Computed values

When N<sub>5</sub>ScTi<sub>4</sub> (#12) is calculated with linear response in PBEsol, the electron-phonon coupling λ is 0.54. When Ge<sub>2</sub>NiY<sub>3</sub>Zn<sub>3</sub> (#189) is calculated with linear response in PBEsol, the electron-phonon coupling λ is 0.32. We ran linear response in r²SCAN on C<sub>3</sub>GaTi<sub>4</sub> MAX phase and found that its electron-phonon coupling λ is 0.20. In experiments on Mo2C (Pbcn), the electron–phonon coupling constant is 0.51 (polycrystal, by McMillan's formula, inverted McMillan formula). When molybdenum hemicarbide (Mo<sub>2</sub>C) (#162) is calculated with linear response in r²SCAN, the electron-phonon coupling λ is 1.03. We ran linear response in r²SCAN on Ni<sub>2</sub>Sc (#227) and found that its electron-phonon coupling λ is 0.26. When B<sub>2</sub>NiW (#38) is calculated with linear response in r²SCAN, the electron-phonon coupling λ is 0.60. When CN<sub>2</sub>Ti<sub>6</sub> (#136) is calculated with linear response in r²SCAN, the electron-phonon coupling λ is 0.32. We ran linear response in r²SCAN on CNZr<sub>2</sub> (#166) and found that its electron-phonon coupling λ is 0.49. When N<sub>2</sub>Sc<sub>2</sub>Zr (#71) is calculated with linear response in r²SCAN, the electron-phonon coupling λ is 0.40. We ran linear response in r²SCAN on Ti4WC5 (I4/m) and found that its electron-phonon coupling λ is 0.54. When Ga<sub>3</sub>Ho<sub>2</sub>Si (#25) is calculated with linear response in r²SCAN, the electron-phonon coupling λ is 0.62. When Th3C2O (Immm) is calculated with linear response in r²SCAN, the electron-phonon coupling λ is 0.59. When hafnium monophosphide (HfP) (#225) is calculated with linear response in r²SCAN, the electron-phonon coupling λ is 0.82. When RuScSi (#62) (spin-orbit: if heavy) is calculated with linear response in r²SCAN, the electron-phonon coupling λ is 0.65. When Ge<sub>2</sub>Pd (#58) is calculated with linear response in r²SCAN, the electron-phonon coupling λ is 0.464. When Ag3Hg (P63/mmc) is calculated with linear response in r²SCAN, the electron-phonon coupling λ is 0.27. When N<sub>4</sub>Ti<sub>3</sub>Zr (#166) is calculated with linear response in r²SCAN, the electron-phonon coupling λ is 0.78. When Cd<sub>3</sub>Zr<sub>2</sub> (#139) (spin-orbit: if heavy) is calculated with linear response in r²SCAN, the electron-phonon coupling λ is 0.68. When Mg<sub>6</sub>Pd (#63) is calculated with linear response in r²SCAN, the electron-phonon coupling λ is 0.24. When BeCNb<sub>3</sub> (#63) is calculated with linear response in r²SCAN, the electron-phonon coupling λ is 0.36. We ran linear response in r²SCAN on La3Ni2B2N3 (I4/mmm) and found that its electron-phonon coupling λ is 0.47. When cubic BaNbO<sub>3</sub> is calculated with linear response in r²SCAN, the electron-phonon coupling λ is 0.20. We ran linear response in r²SCAN on Cu<sub>5</sub>P<sub>2</sub>Sr (#71) and found that its electron-phonon coupling λ is 0.35. We ran linear response in PBEsol on MgN<sub>2</sub>Ni<sub>6</sub>Zn (#225) and found that its electron-phonon coupling λ is 1.52.